Simulation summary

LDA gives zinc sulfate (ZnSO4) [No. 216] (remark: doubtful: it includes the strain energy of another functional's geometry) an E_form of -1.65 eV atom⁻¹. Experimentally, ZnSO4 (Pnma) has a formation enthalpy of -233.4 kcal/mol (291 K).
r2SCAN gives Mg2Sr [No. 227] (remark: doubtful: it includes the strain energy of another functional's geometry) an E_form of -0.11 eV atom⁻¹. Experiment gives Mg2Sr (P63/mmc) a formation enthalpy of -21.4 kJ/mol.
PET-OMat-S (machine-learned potential) gives CoCuTi [No. 74] an E_form of -0.13 eV atom⁻¹.
PET-OMat-S (machine-learned potential) gives BaSc2Zr [No. 187] an E_form of 0.27 eV atom⁻¹.
PET-MAD-S 1.6 (machine-learned potential) predicts that GePb2Si5 [No. 8] has an E_form of 0.27 eV atom⁻¹.
LDA predicts that HgSeTeZn [No. 160] (remark: doubtful: it includes the strain energy of another functional's geometry) has an E_form of -0.29 eV atom⁻¹.
MACE-MPA-0 (machine-learned potential) predicts that CoRu [P3m1] has an E_form of 0.18 eV atom⁻¹.
rSCAN gives Sn2GeSi5 [Cmm2] (remark: doubtful: it includes the strain energy of another functional's geometry) an E_form of 0.12 eV atom⁻¹.
rev-vdW-DF2 predicts that MoSe4Te4W3 [No. 156] has an E_form of -0.32 eV atom⁻¹.
PET-MAD-S 1.6+D3(BJ) (machine-learned potential) predicts that ZrPtGe [F-43m] has an E_form of -1.10 eV atom⁻¹.
PBE predicts that OTe2Y2 [No. 187] has an E_form of -1.90 eV atom⁻¹.
PBEsol gives Fe2O6PbTi [No. 146] an E_form of -1.77 eV atom⁻¹.
MACE-MPA-0 (machine-learned potential) gives InB2N3 [P-6m2] (remark: doubtful: it includes the strain energy of another functional's geometry) an E_form of -0.09 eV atom⁻¹.
r2SCAN gives Pb4S2SeTe [I-4m2] an E_form of -0.59 eV atom⁻¹.
PBE gives Ge2OTeZr2 [No. 99] an E_form of -0.98 eV atom⁻¹.
rVV10 predicts that C7Hf6Ta [No. 166] (remark: doubtful: it includes the strain energy of another functional's geometry) has an E_form of -0.92 eV atom⁻¹.
PBE predicts that CrMoN3Ti [No. 156] has an E_form of -0.78 eV atom⁻¹.
MACE-MPA-0 (machine-learned potential) gives GaO3Sc [No. 15] an E_form of -2.70 eV atom⁻¹.
PBEsol+D3(BJ) gives CdO6Sn2Zn [No. 146] (remark: doubtful: it includes the strain energy of another functional's geometry) an E_form of -1.59 eV atom⁻¹.
PET-OMAD-S (machine-learned potential) predicts that C3SiTa2V2 [No. 160] has an E_form of -0.56 eV atom⁻¹.
PBEsol gives CrGeNb [No. 156] an E_form of 0.22 eV atom⁻¹.
TPSS predicts that Ta3Nb3Pb2 [Pmm2] (remark: doubtful: it includes the strain energy of another functional's geometry) has an E_form of 0.19 eV atom⁻¹.
PBEsol gives Ge3O8Si [No. 44] an E_form of -1.89 eV atom⁻¹.
PBE+U predicts that F8MgNi2 [No. 97] has an E_form of -2.28 eV atom⁻¹.